Simulation summary

PBEsol run on orthorhombic GaAlNSb in Pmm2 finished: formation enthalpy = -0.17 eV atom⁻¹
r2SCAN run on monoclinic LiCdGa2 in P2/m finished: formation enthalpy = -0.11 eV atom⁻¹
MACE-MPA-0 (machine-learned potential) run on orthorhombic NaLaHf2O6 in Cmmm finished: formation enthalpy = -3.41 eV atom⁻¹
r2SCAN run on SrCaTi2O6 in Imm2 finished: formation enthalpy = -3.48 eV atom⁻¹
SCAN run on trigonal PtMoSe3Te in P3m1 (remark: doubtful: it includes the strain energy of another functional's geometry) finished: formation enthalpy = -0.30 eV atom⁻¹
PW91 run on tetragonal Ba2SbTaO6 in P4/mmm (remark: doubtful: it includes the strain energy of another functional's geometry) finished: formation enthalpy = -2.53 eV atom⁻¹
PBEsol run on Sr2ZrSnO6 in Pmm2 finished: formation enthalpy = -2.85 eV atom⁻¹
PET-OMat-S (machine-learned potential) run on Y4AgHg2In in R-3m finished: formation enthalpy = -0.47 eV atom⁻¹
PBEsol run on orthorhombic PtNi2 in Immm finished: formation enthalpy = -0.06 eV atom⁻¹
rev-vdW-DF2 run on In2B4N5P in P3m1 finished: formation enthalpy = 0.32 eV atom⁻¹
r2SCAN run on SnReS4 in P-6m2 (remark: doubtful: it includes the strain energy of another functional's geometry) finished: formation enthalpy = -0.21 eV atom⁻¹
SevenNet-l3i5 (machine-learned potential) run on orthorhombic gold difluoride (AuF2) in Pbca (remark: doubtful: it includes the strain energy of another functional's geometry) finished: formation enthalpy = -0.89 eV atom⁻¹
MACE-MPA-0 (machine-learned potential) run on cubic Hf6GaPb in Pm-3 finished: formation enthalpy = -0.08 eV atom⁻¹
MACE-MPA-0 (machine-learned potential) run on tetragonal RuPdGeSi in P4mm finished: formation enthalpy = -0.36 eV atom⁻¹
MACE-MPA-0+D3(BJ) (machine-learned potential) run on rhombohedral potassium tantalate (KTaO3) in R3m finished: formation enthalpy = -2.89 eV atom⁻¹; vs experiment: KTaO3 (perovskite, Pm-3m): formation enthalpy = -1408 kJ/mol, or -2.919 eV/atom (powder, calorimetry)
PET-OMat-S (machine-learned potential) run on Ti2PSn in P63/mmc finished: formation enthalpy = -0.82 eV atom⁻¹